Computed values

When ilmenite-type AgSbO3 is calculated with PET-OMat-S (machine-learned potential), the V/N is 14 Å^3/atom. Experimentally, AgSbO3 (Fd-3m) has a volume of 13.44 Å³/atom (298 K, diffraction).